How well do first-principles methods describe C28H10F8S4 (P21/c)?

Volume: calculated: rVV10 11.26 Å³/atom; HSE06+D3 11.69 Å³/atom; r2SCAN+D3(BJ)+SOC 11.28 Å³/atom; r2SCAN+D3(BJ) 11.27 Å³/atom | experiment: 11.56 Å³/atom (153 K, diffraction)